Computed values

Crystal  Symmetry  System  Theory  Result  experiment
rhombohedral In5GaAlP7  R3m, No. 160  (0001) biaxial strain, ε = +2.4%  HSE06  calculated smallest direct gap 1.218 eV  -
BaMgAg2Nb2O8  P-3  on the lattice of BaMgAg2As2O8  PBEsol  calculated smallest direct gap 3.074 eV  -
chalcopyrite AgAlS2  I-42d, No. 122  -  WC  calculated smallest direct gap 1.831 eV  band gap = 3.13 eV (chalcopyrite)
tetragonal Ba2OPo  P4/nmm, No. 129  -  WC  calculated smallest direct gap 1.622 eV  -
Rb2TeCl4Br2  I4/mmm  -0.8% uniaxial strain along [110]  PBEsol+D3  calculated smallest direct gap 2.576 eV  -
tetragonal ordered Mg0.5Cd0.5S  P4/mmm, No. 123  at a pressure of 6 GPa  HSE06  calculated smallest direct gap 2.737 eV  -
C26H16Se2  P2/c  -  RS-DDH  calculated smallest direct gap 3.997 eV  -
tetragonal CO2  P4_2/mnm, No. 136  -  HSE06+D3  calculated smallest direct gap 8.736 eV  -
K3SiH7  P4/mbm  -  HSE06@PBE  calculated smallest direct gap 4.063 eV  -
δ-GaSe  P63mc  +2.4% uniaxial strain along [1-100]  PBE0  calculated smallest direct gap 2.243 eV  GaSe (P63mc): band gap = 2.3 eV (film, 3 layers, 77 K, scanning tunnelling spectroscopy)
C11H15CuCl2N2O2  P1  -  HSE06+D3(BJ)  calculated smallest direct gap 1.531 eV; hole mass (harmonic mean over directions) 3.507 m_e  -
rhombohedral Sn2BiNbO6  R3, No. 146  -  r²SCAN+rVV10  calculated smallest direct gap 2.572 eV  -
C6H4N2O4  P21/c  at 4.5 GPa  HSE06+D3  calculated smallest direct gap 3.152 eV  -
orthorhombic Zn2SnGeN4  Pmn2_1, No. 31  (010) biaxial strain, ε = +1.5%  HSE06  calculated smallest direct gap 1.890 eV; energy relative to the unstrained cell 5.604 meV/atom; mean in-plane stress, positive in tension 4.906 GPa  -
cubic RbKZnSe  F-43m, No. 216  -  DD-r²SCANH  calculated smallest direct gap 2.874 eV  -
SrMg2V2O8  R3m  -  HSE06  calculated smallest direct gap 4.717 eV  -
monoclinic Na2SO3  P2_1/c, No. 14  -  HSE06  calculated smallest direct gap 6.634 eV  -
Cd6S2Se3Te  Cm  -1.6% biaxial strain in the (001) plane  SCAN+rVV10  calculated smallest direct gap 0.600 eV  -
C4H6N2Te2Ge  Pmmn  at 1 GPa  r²SCAN+rVV10+SOC  calculated smallest direct gap 2.605 eV  -
rhombohedral GaIn3AlN5  R3m, No. 160  fixed ScIn3AlN5 cell  HSE06  calculated smallest direct gap 1.031 eV  -
orthorhombic ScHfNO2  I2_12_12_1, No. 24  -  PBE0  calculated smallest direct gap 4.756 eV  -
trigonal Sc2H2FBr3  P3m1, No. 156  strained +6.75% in shear between [11-20] and [0001]  evGW@r²SCAN  calculated smallest direct gap 5.917 eV  -
HfZrN2O  I4mm  -  B3PW91  calculated smallest direct gap 3.564 eV  -
rhombohedral Sr4N2FI  R-3m, No. 166  fixed Sr4N2FBr cell  HSE06  calculated smallest direct gap 2.917 eV  -